rVV10 gives fluorite CdF2 a volume of 13.6 Å³/atom. Experiment gives CdF2 (Fm-3m) a volume of 13.03 Å³/atom (diffraction). RPBE predicts that Ba3NiTa2O9 (P-3m1) has a volume of 14.3 Å³/atom. Experiment gives it a volume of 13.53 Å³/atom (diffraction). r2SCAN+D3 predicts that TaBiO4 (Pnna) has a volume of 13.7 Å³/atom. In experiments on TaBiO4 (Pnna), the volume is 13.72 Å³/atom (diffraction). vdW-DF2 gives Ca3Fe2Si3O12 (Ia-3d) a volume of 11.7 Å³/atom. As measured, it has a volume of 10.97 Å³/atom (293 K, diffraction). r2SCAN+D4 gives rock-salt EuS a volume of 25.0 Å³/atom. In experiments on it, the volume is 26.58 Å³/atom (diffraction). HSEsol gives orthorhombic GaLaO3 (Pnma) a volume of 11.5 Å³/atom. Experimentally, it has a volume of 11.74 Å³/atom (diffraction). r²SCAN gives Ni3Ce7 (P6_3mc) a volume of 24.7 Å³/atom. PBE0 predicts that montebrasite (LiAlPO5H) has a volume of 9.0 Å³/atom. In the lab, it shows a volume of 8.90 Å³/atom (diffraction). r2SCANh predicts that zinc-blende InSb (F-43m) has a volume of 34.9 Å³/atom. Experimentally, it has a volume of 34.12 Å³/atom (diffraction). RPBE predicts that O'3-NiNaO2 has a volume of 10.7 Å³/atom. In experiments on it, the volume is 9.98 Å³/atom (diffraction). vdW-DF2 predicts that KBO2 (R-3c) has a volume of 14.7 Å³/atom. As measured, KBO2 (R-3c) has a volume of 14.37 Å³/atom (diffraction). PET-MAD (a learned potential that was trained on r2SCAN), at its own relaxed structure and not DFT's predicts that rock-salt TaC has a volume of 11.1 Å³/atom. When TaC (Fm-3m) is measured, the volume is 11.04 Å³/atom (diffraction). PBE0 gives CuAl2O4 (Fd-3m) a volume of 9.4 Å³/atom. Measurements on CuAl2O4 (Fd-3m) find a volume of 9.33 Å³/atom (diffraction). vdW-DF3-opt2 predicts that zircon-type YAsO4 (I41/amd) has a volume of 13.2 Å³/atom. In experiments on it, the volume is 12.40 Å³/atom (diffraction). rev-vdW-DF2 predicts that chalcopyrite SnZnP2 has a volume of 22.9 Å³/atom. GGA-PBE predicts that alpha-Sm (R-3m) has a volume of 34.0 Å³/atom. Measurements on it find a volume of 33.12 Å³/atom (diffraction). vdW-DF2 predicts that K3Mo10O30 (C2/m) has a volume of 15.1 Å³/atom. When K3Mo10O30 (C2/m) is measured, the volume is 14.08 Å³/atom (diffraction). r2SCAN+rVV10 predicts that Mo5Ge3 (P63/mcm) has a volume of 15.1 Å³/atom. LDA predicts that Sn3MgCs2Se8 (P2_12_12_1) has a volume of 30.6 Å³/atom. As measured, it has a volume of 33.29 Å³/atom (293 K, diffraction). rVV10 gives rock-salt KBr (Fm-3m) a volume of 35.2 Å³/atom. When it is measured, the volume is 35.94 Å³/atom (diffraction). B3LYP predicts that CuAl2-type Mn2B has a volume of 11.4 Å³/atom. In experiments on it, the volume is 9.29 Å³/atom (diffraction). GGA-PBE gives filled skutterudite Fe4PrP12 a volume of 14.1 Å³/atom. Measurements on it find a volume of 14.03 Å³/atom (diffraction). r²SCAN predicts that NbCuK2S4 (Fddd) has a volume of 26.6 Å³/atom. In the lab, it shows a volume of 26.50 Å³/atom (diffraction). r2SCANh gives Ti3GeC2 (P6_3/mmc) a volume of 12.2 Å³/atom.